compound & space group & system & experiment & functional & remark & result \\
\hline
FeVP2O8F2 & P-1, no. 2 & - & - & DD-r2SCANH & - & theoretical largest spacing between adjacent energy levels near the Fermi level 2.608 eV; theoretical energy gap between occupied and unoccupied states 2.608 eV; largest local magnetic moment (spin contribution) 4.332 μ_B \\
K2Pd2CoS4 & Fmmm, no. 69 & (110) face, film 5.3 angstroms in thickness & - & DFT (LDA) & - & net spin moment 0.24 μ_B/atom \\
FeIr3 & Pm-3m, no. 221 & - & - & DFT (PBEsol) & - & DOS near E_F (about ±0.4 eV) 1.119 states/eV per atom; largest local magnetic moment (spin contribution) 0.000 μ_B \\
MgBe2S3 & Cc, no. 9 & (010) face, film 16.4 angstroms in thickness & - & WC & doubtful: it includes the strain energy of another functional's geometry & E_surf 0.78 J/m2 \\
Ba2SrS3 & Immm, no. 71 & (100) face, film 11.0 angstroms in thickness & - & hybrid DFT (HSE06) & - & ionization energy 4.33 eV \\
ZrW13B14 & C2, no. 5 & - & - & r2SCAN+SOC & - & DOS near E_F (about ±0.4 eV) 0.348 states/eV per atom \\
YPdAs & P4/nmm, no. 129 & - & - & SOGGA & - & DOS near E_F (about ±0.4 eV) 0.183 states/eV per atom \\
SrCa3Rh & R-3m, no. 166 & Cd dopant on a Ca site (CdCa), 1 of 21 replaced & - & rev-vdW-DF2 & doubtful: it includes the strain energy of another functional's geometry & substitution energy 0.01 eV \\
In2S3 & R-3c, no. 167 & Br dopant on a S site (BrS), 1 of 18 replaced & - & DFT (r2SCAN) & - & substitution energy 0.44 eV \\
Au4AgCu2 & Pbam, no. 55 & neutral Au on the Ag site (AuAg), 28-atom supercell, elemental reference states & - & hybrid DFT (HSE06) & doubtful: it includes the strain energy of another functional's geometry & defect formation energy -0.01 eV \\
beta-MgAgSb & - & - & MgAgSb (I-4c2): band gap 0.16 eV (estimate from experiment) & hybrid DFT (HSE06) & - & theoretical electronic band gap 0.00 eV \\
AuZn & P213 & neutral Au vacancy, 32-atom cell, Zn-rich & - & vdW-DF3-opt1 & doubtful: it includes the strain energy of another functional's geometry & defect formation energy 0.58 eV \\
Rb2PtAs2 & C2/c, no. 15 & neutral Li at an interstitial site (Li_i), cell size N_atoms = 30 & - & DD-r2SCANH & - & theoretical largest spacing between adjacent energy levels near the Fermi level 1.069 eV; theoretical energy gap between occupied and unoccupied states 1.069 eV; net μ_spin per cell 1 μ_B; largest local magnetic moment (spin contribution) 0.204 μ_B \\
Pb3SeTe2 & C2/c & - & - & DFT (LDA) & doubtful: it includes the strain energy of another functional's geometry & enthalpy of formation -0.39 eV/atom \\
HfSeHBr & - & neutral Se-site vacancy (VSe) in a sheet, cell size N_atoms = 36 & - & EV93 & doubtful & ionization energy 4.69 eV \\
AlNbCN & P3m1 & neutral Al vacancy, 36-atom cell, from the pure elements & - & SevenNet-l3i5 (machine-learned potential) & - & defect formation energy 3.49 eV \\